Computed values

DFT (r2SCAN) predicts that Cs4Rb2OTe2 in C2/m, No. 12 has an enthalpy of formation of -1.22 eV/atom.
DFT (r2SCAN) gives Sc2RuIn in P4/mmm (at 4.5 GPa) a D(E) averaged from about 0.2 eV below to about 0.2 eV above EF of 0.311 states/eV per atom and a mean carrier speed at the Fermi energy of 6.087 10⁵ m/s.
hybrid DFT (HSE06) predicts that Sc3AlGeO8 in Cm, No. 8 has a calculated E_gap of 5.21 eV.
DFT (LDA) predicts that Zn2CdSe2Te in Cmc2_1, No. 36 has an enthalpy of formation of -0.55 eV/atom.
DFT (PBEsol) gives rutile-type ZrO2 in P4_2/mnm, No. 136 ((001) biaxial strain, ε = +1%) a calculated lowest direct band-gap energy E_dir of 3.561 eV. When unstrained ZrO2 (monoclinic, P21/c) is measured, the smallest direct gap is 5.3 eV (electron energy loss spectroscopy).
HLE17 predicts that Ga3PAsSb in Cm, No. 8 has an average electron effective mass of 0.04 mₑ.
HSE12s gives Bi2GeO5 in Cmc2_1, No. 36 (+1.5% biaxial strain parallel to (100), zero out-of-plane strain) a calculated E_gap of 3.92 eV. In the lab, Bi2GeO5 (orthorhombic, Cmc21) shows an optical gap of 3.35 eV (powder, nanostructure, from absorption edge near 370 nm, nanosheet microflowers, UV-vis diffuse reflectance).
PET-OMat-S (machine-learned potential) gives InPS in P21/m a volume of 21.1 Å³ per atom.
PBEsol+D3(BJ) gives CsAgSeF6 in P312 an enthalpy of formation of -1.82 eV/atom.
hybrid DFT (HSE06) predicts that TiAgAu in I4mm, No. 107 has a D(E) averaged from about 0.2 eV below to about 0.2 eV above EF of 0.321 states/eV per atom, an electron spin polarization in an energy window around EF of 31.51 % and a max. atomic spin moment ms of 0.621 μB.
DFT (r2SCAN) gives Cs2SiCl4Br2 in I4/mmm, No. 139 an average electron effective mass of 0.62 mₑ.
DFT (r2SCAN) predicts that TiVGe in P4/nmm (+3.6% shear strain between [001] and [110]) has a D(E) averaged from about 0.2 eV below to about 0.2 eV above EF of 0.534 states/eV per atom, an orientationally averaged unscreened plasma frequency of 3.796 eV, a direction-averaged ρλ of 13.80 10⁻¹⁶ Ω m², an E_strained − E_unstrained of 5.652 meV/atom and a stress in shear of 3.361 GPa.